r2SCAN meta-GGA run on ordered In0.25Ga0.75N (R3m, #160), +2.25% shear strain between [1-100] and [11-20] finished: strain energy = 2.028 meV atom⁻¹, shear stress τ = 2.332 GPa
DFT (PBEsol) run on TiAl4 (I4/m) finished: V/N = 15.9 A^3/atom
DFT (PBEsol) run on intermetallic YNbSn (P4/nmm, #129) finished: minimum optical phonon frequency ω_min at the Γ point (imaginary modes negative) = 82.36 cm-1
HSE06 hybrid DFT run on magnesium cadmium mercury sulfide (MgCdHgS3) (Imm2, #44) finished: theoretical Eg = 2.07 eV
optB86b-vdW run on CdSnPAs (I2_12_12_1, #24) (remark: doubtful: it includes the strain energy of another functional's geometry) finished: ΔEf = -0.08 eV/atom
HSE06 hybrid DFT run on intermetallic Ba2Zn3Al (Cm, #8) (remark: doubtful: it includes the strain energy of another functional's geometry) finished: ΔEf = -0.17 eV/atom
HSE06 hybrid DFT run on hafnium aluminum selenide (HfAlSe) (P4/nmm, #129) finished: minimum optical phonon frequency ω_min at the Γ point (imaginary modes negative) = 85.84 cm-1
BEEF-vdW run on epsilon-Cu3Sn (Pmmn, #59) finished: V/N = 15.0 A^3/atom; vs lab value: volume 14.05 Å³/atom (diffraction)